First-principles data

At the r²SCAN level, a (112) slab of tetragonal ordered Ni<sub>3</sub>Sn<sub>0.5</sub>Si<sub>0.5</sub> (P4/mmm) shows a WF of 4.84 eV. According to r²SCAN+rVV10, orthorhombic Cu<sub>3</sub>Pd<sub>5</sub> (Cmmm) has a ρ<sub>calc</sub> of 11.08 g/cm³, an energy above the convex hull of competing phases of 17 meV atom⁻¹, a crystal binding energy relative to isolated atoms of 4.40 eV/atom and a density of states at the Fermi level of 0.91 per eV per atom. At the r²SCAN level, orthorhombic ZrAsTe (Immm) shows a G-modulus of 45 GPa and a Young's modulus E of 111 GPa. According to r²SCAN+U, orthorhombic MnBaF<sub>4</sub> (Cmc2<sub>1</sub>) has a bulk modulus B of 58 GPa. At the r²SCAN+rVV10 level, tetragonal BiPd<sub>6</sub>Zr (P4/mmm) shows a volume per atom of 16.4 Å³ per atom. At the r²SCAN+rVV10 level, a (010) slab of orthorhombic ZnCd<sub>2</sub>Se<sub>3</sub> (Imm2) shows an E<sub>surf</sub> of 0.49 J/m2. According to HSE, Ga2Te3 (Cc) has a formation enthalpy of -0.42 eV/atom. Experimentally, Ga2Te3 (F-43m) has a formation enthalpy of -193 kJ/mol (298 K, calorimetry). At the r²SCAN level, a (10-11) slab of trigonal Ti<sub>6</sub>ON (P-31c) shows an E<sub>surf</sub> of 2.43 J/m2. According to r²SCAN, hexagonal Ti<sub>6</sub>BAs<sub>2</sub> (P-62m) has a magnetization M of 0.00 μ_B/atom. At the r²SCAN+rVV10 level, orthorhombic Pt<sub>3</sub>Tb<sub>2</sub>Ge<sub>5</sub> (Cmc2<sub>1</sub>) shows an elongation of the equilibrium crystal habit of 1.02, an equilibrium crystal shape (ECS) flatness of 1.099, a weighted surface energy of the Wulff shape of 1.24 J/m2 and a formation energy E<sub>f</sub> of 5 nm NPs of -0.664 eV/atom. At the r²SCAN level, a neutral N vacancy in Zr3AlN (Cmcm) shows a change in net magnetic moment per vacancy of 0.00 μB. At the HSE06+D3 level, BaCu2SnSe4 (Ama2) shows a volume per atom of 25.1 Å³ per atom. As measured, it has a volume of 26.37 Å³/atom (298 K, diffraction). According to r²SCAN, a neutral Te vacancy in CuGaGeTe4 (I-4) has a change in net magnetic moment per vacancy of 0.00 μB. At the r²SCAN level, monoclinic MnCu<sub>4</sub>Te<sub>4</sub> (C2/m) shows a volume per atom of 22.4 Å³ per atom. At the r²SCAN level, orthorhombic Ag<sub>2</sub>PdS (Cmcm) shows a computed VBM–CBM gap of 0.00 eV. At the r²SCAN level, the (211) surface of NaB6 (Pm-3m) shows an E<sub>surf</sub> of 1.65 J/m2. At the HSE level, orthorhombic CdNa<sub>2</sub>GeS<sub>4</sub> (Pmn2<sub>1</sub>) shows a computed E<sub>g</sub>^dir of 2.89 eV, a computed band gap with SOC of 2.89 eV, a ρ<sub>calc</sub> of 2.93 g/cm³ and an energy above the convex hull of competing phases of 19 meV atom⁻¹. At the r²SCAN+rVV10 level, monoclinic CdHCl<sub>3</sub> (P2<sub>1</sub>) shows a computed VBM–CBM gap of 4.36 eV. According to derived from a search for surface states (r²SCAN), orthorhombic Y<sub>2</sub>CaO<sub>4</sub> (Pnma) has a fraction of the bulk semilocal band gap retained at the surface of 97 %. According to r²SCAN, hexagonal Sn<sub>3</sub>Hf<sub>5</sub> (P6<sub>3</sub>/mcm) has a formation enthalpy of -0.43 eV/atom. At the HSE level, rhombohedral HfCaN<sub>2</sub> (R-3m) shows a computed E<sub>g</sub>^dir of 2.31 eV and a computed band gap with SOC of 1.39 eV. At the r²SCAN level, a (21-31) slab of hexagonal CdCuSm (P-62m) shows an E<sub>surf</sub> of 1.18 J/m2. At the r²SCAN+rVV10 level, rhombohedral AlSiTe (R-3m) shows a ρ<sub>calc</sub> of 3.73 g/cm³, an energy above the convex hull of competing phases of 0 meV atom⁻¹ and a crystal binding energy relative to isolated atoms of 3.98 eV/atom. At the derived from HSE06, and from the study of self-trapping (r²SCAN, with the carrier's self-interaction removed), with any spin-orbit correction level, alpha-AlLi<sub>3</sub>H<sub>6</sub> shows a computed separation of the self-trapped hole level from the CBM (any SOC correction included in the gap) of 3.80 eV. At the HSE level, trigonal Zr<sub>3</sub>Ba<sub>8</sub>Sb<sub>4</sub>O<sub>24</sub> (P-3m1) shows a computed E<sub>g</sub>^dir of 4.11 eV, a ρ<sub>calc</sub> of 6.59 g/cm³ and an energy above the convex hull of competing phases of 35 meV atom⁻¹. At the r²SCAN level, NiGeSb (P21/c) shows a magnetization M of 0.00 μ_B/atom. According to r²SCAN, a (100) slab of cubic MgO<sub>2</sub> (Pa-3) has an ionisation energy of 5.93 eV. According to r²SCAN+rVV10, body-centered cubic V has a volume per atom of 13.2 Å³ per atom. As measured, it has a volume of 13.85 Å³/atom (diffraction). At the r²SCAN+rVV10 level, the (100) surface of Ca2GeO4 (Pnma) (atoms: as cut) shows an ionization potential (semilocal DFT) of 3.97 eV and a χ (semilocal DFT) of -0.30 eV. According to rev-vdW-DF2, rhombohedral TbNaSe<sub>2</sub> (R-3m) (remark: 4f moments left out) has a magnetization M of 0.00 μ_B/atom. At the r²SCAN+rVV10 level, tetragonal Bi<sub>2</sub>OS<sub>2</sub> (P4/nmm) shows an energy per unit area required to peel a layer from the bulk of 37.3 meV/Å², a single-layer E<sub>vac</sub> − E<sub>VBM</sub> (E<sub>vac</sub> − E<sub>F</sub> for a metal) of 5.107 eV, an areal magnetization of an isolated monolayer of 0 μB per nm², a computed difference between the minimum direct gap and the fundamental band gap of the freestanding monolayer of 0.00 eV and a computed E<sub>g</sub>(monolayer) − E<sub>g</sub>(bulk) of 0.06 eV. At the r²SCAN level, a (101) slab of orthorhombic PdBa<sub>3</sub>As<sub>2</sub> (Pnma) shows a WF of 2.05 eV.